GaAl4N2As3 (I-4m2) | TM | volume 16.6 Å³ per atom
GaAlN2 (P-4m2), +0.8% biaxial strain in the (001) plane | DFT (r2SCAN) | volume 11.0 Å³ per atom
hexagonal selenium trioxide (P6_322) | DFT-PBEsol | volume 9.3 Å³ per atom; vs experiment: SeO3 (P-421c): volume 15.32 Å³/atom (diffraction)
rhombohedral barium titanium oxide | vdW-DF3-opt2 | volume 13.0 Å³ per atom; vs experiment: volume 12.83 Å³/atom (diffraction)
1T-NbTe2 (P-3m1) | BEEF-vdW | volume 28.3 Å³ per atom; vs experiment: NbTe2 (C2/m): volume 26.20 Å³/atom (diffraction)
tetragonal AlNi2Ge (P4/mmm) | DFT (LDA) | volume 11.6 Å³ per atom
hexagonal AgCsTe (P-6m2) | hybrid DFT (HSE06) | volume 38.2 Å³ per atom
tetragonal AlMn2 (I4/mcm) | mBEEF (remark: not the ground state; doubtful) | volume 11.9 Å³ per atom
monoclinic Pt5Ta (C2/m) | vdW-DF3-opt2 | volume 15.5 Å³ per atom
hexagonal tungsten mononitride (P-62m) | SevenNet-l3i5 (machine-learned potential) | volume 11.1 Å³ per atom; vs experiment: WN (P-6m2): volume 10.23 Å³/atom (diffraction)
trigonal ThNa2P2 (P-3m1), +1.5% strain applied along the [0001] axis | r2SCAN+SOC | volume 24.8 Å³ per atom
Ca2Ga4Se7S (Pm) | DFT-PBEsol | volume 24.1 Å³ per atom
tetragonal ZnCdMg2O4 (I-42m), +0.8% (001) biaxial strain | AM05 | volume 13.1 Å³ per atom
LiTiRhSn (F-43m) | DFT-PBEsol | volume 15.0 Å³ per atom
rock salt lead(II) telluride (Fm-3m) | optB88-vdW | volume 36.3 Å³ per atom; vs experiment: volume 33.36 Å³/atom (120 K, diffraction)
cubic PdFe3P (Pm-3m) | SCAN | volume 14.6 Å³ per atom
YSeF (P-6m2) | SevenNet-l3i5 (machine-learned potential) | volume 18.5 Å³ per atom; vs experiment: YSeF (Pnma): volume 21.28 Å³/atom (diffraction)
Ge2AsPSe2 (P-1) | rVV10 | volume 25.2 Å³ per atom
orthorhombic AlRuTa2 (Immm) | WC | volume 15.8 Å³ per atom
rhombohedral Ag3Mn3O4 (R-3m) | DFT (r2SCAN) (remark: not the ground state) | volume 16.5 Å³ per atom
tetragonal Hg5S3Te2 (I-4m2) | DFT (LDA) | volume 28.2 Å³ per atom
K3RbZnAs2 (R3m) | DFT (r2SCAN) | volume 37.5 Å³ per atom
monoclinic BiSb3Se6 (Pm) | HSE06+D3(BJ) | volume 26.2 Å³ per atom
tetragonal In4GeSb2Se (I-42m) | PET-MAD-S 1.6+D3(BJ) (machine-learned potential) | volume 31.7 Å³ per atom
Sc3GaO (P63/mmc) | DFT (r2SCAN) | volume 16.6 Å³ per atom
LaBrI2 (Cmcm), +3% biaxial strain in the (010) plane | r2SCAN+D3(BJ) | volume 38.9 Å³ per atom
A15 SnTa3, -2.4% (001) biaxial strain | hybrid DFT (HSE06) | volume 17.9 Å³ per atom; vs experiment: unstrained SnTa3 (Pm-3n): volume 18.36 Å³/atom (diffraction)
trigonal NbTaSi2C4 (P3m1) | DFT (LDA) | volume 12.0 Å³ per atom
orthorhombic B3As2Sb (Imm2), +3% strain applied along the [010] axis | TM | volume 15.1 Å³ per atom
ZrSi2C3 (Pmm2) | DFT-PBEsol | volume 12.2 Å³ per atom
tetragonal barium tungstate, +3% (001) biaxial strain | DFT (r2SCAN) | volume 17.3 Å³ per atom
MgSO4 (Cmcm) | DFT-PBEsol | volume 11.0 Å³ per atom; vs experiment: volume 11.03 Å³/atom (300 K, diffraction)